DFT (LDA) predicts that a sheet of Si3C5 (-1.6% biaxial strain in its plane) has an E(ε) − E(0) of 9.746 meV per atom and an average in-plane stress σ2D (+ tensile, − compressive) of -5.284 N/m. DFT-PBE gives Mg3SSe2 (Imm2) an arithmetic mean of the Voigt and Reuss shear moduli of 17.43 GPa, a Hill-averaged Young's modulus of 46.70 GPa, a νH of 0.340, a longitudinal sound speed in the polycrystalline material of 5.022 km/s and an aggregate shear-wave velocity VS of 2.474 km/s. PBE+rVV10L gives CuAlTi2O6 (R3) (remark: doubtful) a CBM effective mass of 3.22 m0. DFT-PBE gives In₂AlP₂As (Imm2) a computed minimum direct band gap of 1.192 eV. PBE+D3(BJ) gives w-AlN (-0.75% biaxial strain in the (0001) plane) a volume of 10.3 Å^3/atom. In experiments on unstrained AlN (P63mc), the volume is 10.43 Å³/atom (diffraction). DFT-PBE predicts that NbRu₃O₈ (Cmmm) (-3% uniaxial strain along [100]) has a maximum first-shell bond length around ruthenium of 2.053 Å and a strain averaged over the two transverse directions of 1.289 %. DFT-PBEsol gives LaAgSb₂ (P4/nmm) (+1.2% biaxial strain in the (100) plane) a volume of 25.9 Å^3/atom. DFT-PBE predicts that an isolated sheet of InSe has a lowest optical phonon frequency at Γ (imaginary shown as negative) of 36.05 1/cm. DFT-PBEsol gives Zr₃Fe₄Sb₂ (P6̄2m) (+4.5% uniaxial strain along [11-20]) an E(ε) − E(0) of 14.98 meV per atom and a stress along the uniaxial loading direction (positive for tension) of 6.442 GPa. DFT-PBE gives Pb₂ZrTiO₆ (P4mm) (-3% uniaxial strain along [001]) (remark: doubtful) a static k value of 135.0. Measurements on PbZr0.5Ti0.5O3 (tetragonal perovskite, mainly c-axis oriented, slight rhombohedral content, P4mm) find a static permittivity of 250 (film, along c, 300 K, LCR meter). DFT-PBE gives TiW₂ (Cmmm) a maximum first-shell bond length around titanium of 3.202 Å. hybrid DFT (HSE06) gives LaLuY₂O₆ (Pm) (-2% uniaxial strain along [010]) a computed minimum direct band gap of 5.388 eV.